## D022 niobium trialuminide
vdW-DF2 results
mean atomic volume: 17 Å^3/atom

## CeRu2Si2 (space group I4/mmm)
r2SCAN+D3 results
magnetic moment per atom: 0.2 μ_B/atom

## antifluorite Mg2Ge (space group Fm-3m)
revPBE+D3 results
elastic stiffness constant C33: 121 GPa
elastic stiffness constant C44: 49.6 GPa
elastic stiffness constant C66: 49.6 GPa
experiment: C44 46.5 GPa (sound velocities)

## cubic zirconium carbide
r2SCAN0 results
calculated energy band gap: 0.0 eV

## Cs2SnP2Se6 (space group P21/c)
r2SCAN0 results
calculated direct gap Eg^dir: 3.79 eV
experiment: band gap 2.06 eV (monoclinic)

## calcium iodide (space group P-3m1)
vdW-DF3-opt2 results
mean atomic volume: 39 Å^3/atom

## Ce3Pd3Bi4 (space group I-43d)
revPBE+D3 results
compressional wave velocity vp: 3.62 km s⁻¹
transverse sound velocity: 1.94 km s⁻¹
Debye characteristic temperature: 223 K

## rock-salt rubidium iodide (space group Fm-3m)
r2SCAN+D3 results
optical dielectric constant: 2.69
experiment: electronic permittivity 2.6

## tetragonal bismuth oxybromide (space group P4/nmm)
PBEsol, harmonic, on the crystal relaxed again in that results
ω_max(Γ) with LO-TO splitting: 508 cm-1

## fcc calcium
RPBE results
polycrystalline shear modulus G: 8.29 GPa
aggregate Young's modulus: 21.2 GPa
ν_iso: 0.279
elastic stiffness constant C11: 21.0 GPa
elastic stiffness constant C12: 13.5 GPa
elastic stiffness constant C13: 13.5 GPa
experiment: shear modulus 7.85 GPa (fcc (A1)), Young's modulus 20 GPa (fcc), Poisson's ratio 0.31 (348 K), C11 22.8 GPa (single crystal), C12 18 GPa

## KPb2Cl5 (space group P21/c)
DFT (r2SCAN) results
remark: it relaxed far from the starting structure
energy of cohesion: 3.25 eV/atom

## orthorhombic LaGaO3 (space group Pnma)
B3LYP results
calculated energy band gap: 5.3 eV
experiment: band gap 4.4 eV

## Ta4AlC3 (space group P63/mmc)
optB88-vdW results
ΔHf: -0.6 eV/atom

## perovskite lanthanum rhodate, geometry: r2SCAN
G₀W₀@r2SCAN, plus r2SCAN's shift by spin-orbit coupling results
calculated energy band gap: 1.6 eV
experiment: band gap 1.6 eV (perovskite, approximate value)

## neodymium scandate (space group Pnma)
MS2 results
unit-cell edge length a: 5.770 Å
lattice parameter b: 8.014 Å
c-axis lattice parameter: 5.559 Å
experiment: a = 5.776, b = 8.003, c = 5.576 Å (orthorhombic perovskite, Pnma setting, powder X-ray diffraction, on the paper's own axes)

## CrB-type ZrNi
AM05 results
mean atomic volume: 16 Å^3/atom
experiment: volume 16.65 Å³/atom (diffraction)